{"formula": "⅔ H + ⅓ I on Si(111) at +0.5% strain", "xc": "VASP (PBE)", "surface grafting energy [eV per site]": -0.247, "ionization potential [eV]": 4.99, "electron affinity (E_vac − E_C) [eV]": 4.45}
{"formula": "Zr6K4SbTe11", "sg": "Pm", "xc": "r²SCAN", "crystal density [g cm⁻³]": 4.91, "cohesive energy (E_coh) [eV/atom]": 4.09, "Fermi-level density of states [per eV per atom]": 0.383}
{"formula": "cubic perovskite ZrBaO3", "xc": "r²SCAN", "crystal density [g cm⁻³]": 6.17, "ΔE vs. competing phases [meV/atom]": -52, "cohesive energy (E_coh) [eV/atom]": 6.83, "experiment": "density 6.26 g/cm³ (cubic, theoretical (X-ray) density)"}
{"formula": "ClV⁺ in 3C-SiC at (0, 0, +1)% strain, 6.48% ¹³C and 0.5% ²⁹Si", "xc": "r2SCAN hyperfine tensors in a cluster-correlation expansion (single nuclei)", "Ramsey coherence time T_2* [µs]": 0.472}
{"formula": "wurtzite BAs", "sg": "P63mc", "xc": "mBJ", "theoretical TB-mBJ direct–fundamental bandgap difference ΔE_g [eV]": 1.04}
{"formula": "HgThAs2O8", "sg": "I-4m2", "xc": "r2SCAN+rVV10, averaged at 300 K", "⟨m_h*⟩ [m_0]": 1.24}
{"formula": "SiC (polytype 4H, dopant Al, dopant concentration 10^17.8/cm³, growth temp. 1600 °C, anion share 1)", "xc": "VASP (PBEsol)", "log10 hole carrier concentration (cm-3)": 17.31, "log₁₀ of the concentration of compensating charges in cm⁻³": 12.22, "dopant chemical potential relative to saturation [eV]": -1.31}
{"formula": "PdMgLi", "sg": "P4/nmm", "xc": "r²SCAN", "theoretical band-gap energy [eV]": 0.0}
{"formula": "Os2PrB2", "sg": "Fddd", "xc": "r²SCAN", "remark": "4f levels left out", "theoretical band-gap energy [eV]": 0.0}
{"formula": "Y2C electride", "sg": "R-3m", "xc": "r2SCAN+rVV10", "atomic volume [Å³ per atom]": 23, "experiment": "volume 22.71 Å³/atom (diffraction)"}
{"formula": "zinc-blende BeS", "sg": "F-43m", "xc": "HSE", "enthalpy of formation [eV/atom]": -1.2, "experiment": "formation enthalpy -56 kcal/mol, or -1.21 eV/atom (zincblende, 298.15 K, solution calorimetry)"}
{"formula": "RhCaF6", "sg": "R-3", "xc": "r²SCAN", "theoretical direct gap E_g^dir [eV]": 0.51}